Formula & Symmetry & Case & experiment & Theory & Remark & Result \\
\hline
LaAu2Ag2 & I4/mmm & - & - & PET-OMat-S (machine-learned potential) & - & bulk elastic modulus 79 GPa \\
cubic Ga$_{4}$P$_{3}$Sb & P-43m & - & - & PBEsol on HSE06 bands+SOC & - & orientation-averaged electron mobility at room temperature 1779 cm²/(V s); directionally averaged hole mobility at room temperature 435.5 cm²/(V s) \\
NbV3O10 & P1 & - & - & HSE06 & - & bulk elastic modulus 15 GPa \\
monoclinic CoNiTe$_{4}$ & P2$_{1}$/c & - & - & rSCAN & doubtful: it includes the strain energy of another functional's geometry & alloy formation enthalpy from the Pa-3 parent compounds NiTe$_{2}$ and CoTe$_{2}$ -3.770 meV per atom \\
tetragonal In$_{2}$La$_{3}$Zn & P4/mmm & - & - & optB88-vdW & - & density of states within about 0.2 eV of the Fermi energy 0.930 states/eV per atom \\
monoclinic Ag$_{3}$Cl$_{2}$I$_{2}$Na & C2 & - & - & PBEsol & - & polycrystalline shear wave velocity 0.814 km/s; θ$_{D}$ from the mean sound velocity 88.29 K \\
hexagonal CuPdTa & P-6m2 & cell parameters taken from TaNiCu & - & r2SCAN & - & electrical resistivity at 300 K 14.6 μΩ cm \\
orthorhombic S$_{4}$Sc$_{4}$SeTe & Imm2 & - & - & r2SCAN & - & lowest optical-branch frequency at the BZ center (negative for an imaginary mode) -33.42 cm⁻¹; mean clamped-ion dielectric constant 4.846; static refractive index n(0) averaged over directions 2.201 \\
tetragonal Pt$_{5}$SbSn & P4/mmm & - & - & PBEsol & without LO-TO splitting & highest phonon wavenumber at q = 0 (without LO–TO splitting) 204 cm⁻¹ \\
wurtz-stannite AgCd2GaSe4 & Pmn21 & - & - & HSE06 & - & volume 27.1 Å^3/atom \\
tetragonal IrOPY & P4/nmm & - & - & PBEsol & - & lowest optical-branch frequency at the BZ center (negative for an imaginary mode) 55.43 cm⁻¹; phonon-limited in-plane resistivity ρ$_{ab}$ at room temperature 27.86 μΩ cm; phonon-limited resistivity along the c axis at room temperature 692.6 μΩ cm; λ$_{e}$-ph 0.458; electron mean free path (EMFP) at room temperature 5.732 nm \\
trigonal Br$_{6}$CdInV & P312 & - & - & optB86b-vdW & - & calculated energy band gap 0.00 eV \\
τ-MnAl & P4/mmm & -0.8% biaxial strain in the (110) plane & - & r2SCAN & - & out-of-plane strain ε$_{⊥}$ for the (110) orientation 0.606 % \\
tetragonal Mo$_{3}$Sn & P4/mmm & - & - & HSE06 & without LO-TO splitting & highest phonon wavenumber at q = 0 (without LO–TO splitting) 266 cm⁻¹ \\
CaSbO2Cl & P21/m & +2% biaxial strain in the (001) plane & - & r2SCAN & - & static dielectric constant 15.9 \\
BeZn3Se3Te & P3m1 & - & - & r2SCAN & doubtful & κ$_{L}$,c(300 K) 7.419 W/mK \\
eta-AuSn$_{4}$ & Ccce & (001) biaxial strain, ε = +0.8% & - & r2SCAN & - & density of states within about 0.2 eV of the Fermi energy 0.415 states/eV per atom; strain energy per atom 1.183 meV per atom; average in-plane stress (σ$_{xx}$ + σ$_{yy}$)/2 (tensile > 0) 0.756 GPa \\
trigonal C$_{5}$Mo$_{2}$Si$_{2}$Ta & P3m1 & - & - & PBEsol & - & density of states within about 0.2 eV of the Fermi energy 0.433 states/eV per atom; G$_{VRH}$ 73.56 GPa; E$_{Hill}$ 198.9 GPa; elastic modulus C$_{11}$ 340.6 GPa; elastic modulus C$_{12}$ 129.3 GPa; elastic modulus C$_{13}$ 165.4 GPa \\
rhombohedral BaF$_{6}$Si & R-3m & under uniaxial strain of +3% in the [0001] direction & unstrained BaF6Si (R-3m): volume = 13.08 Å³/atom (diffraction) & PBEsol & - & volume 13.2 Å^3/atom \\
monoclinic HfInMgZr & P2/m & - & - & LDA & - & calculated energy band gap 0.00 eV \\
tetragonal Mg$_{2}$Ni$_{3}$W & P4/mmm & - & - & r2SCAN & - & unit cell dimension a 2.739 Å; lattice constant c 10.71 Å; density ρ 8.448 g cm⁻³; average nearest-neighbor distance ⟨d$_{NN}$⟩ 2.612 Å; mean separation ⟨d⟩ between magnesium and its 12 closest neighbors 2.679 Å \\
tetragonal PbSb$_{3}$Y$_{4}$Zr$_{4}$ & I4mm & - & - & r2SCAN & - & density ρ 6.914 g cm⁻³; average nearest-neighbor distance ⟨d$_{NN}$⟩ 3.096 Å; unit cell dimension a 6.142 Å; lattice constant c 16.46 Å; mean separation ⟨d⟩ between lead and its 9 closest neighbors 3.132 Å; mean separation ⟨d⟩ between antimony and its 9 closest neighbors 3.117 Å \\
cubic AlNbRu$_{2}$ & Fm-3m & (001) biaxial strain, ε = +1% & - & rev-vdW-DF2 & - & density of states within about 0.2 eV of the Fermi energy 0.071 states/eV per atom; strain energy per atom 4.057 meV per atom; average in-plane stress (σ$_{xx}$ + σ$_{yy}$)/2 (tensile > 0) 4.410 GPa \\
trigonal CdMgSSe & P3m1 & (0001) biaxial strain, ε = +2% & - & r2SCAN & - & unit cell dimension a 4.271 Å; lattice constant c 20.01 Å; density ρ 3.904 g cm⁻³; average nearest-neighbor distance ⟨d$_{NN}$⟩ 2.568 Å; shortest Mg–neighbor distance in the first coordination shell 2.539 Å; longest Mg bond length in the first coordination shell 2.592 Å \\